KBiGeS4 (P21/c): calculated and measured properties

Volume. Measurements give 26.33 Å³/atom (93 K, diffraction). Calculations give 27.22 Å³/atom with r2SCAN meta-GGA and 25.84 Å³/atom with r2SCAN+rVV10.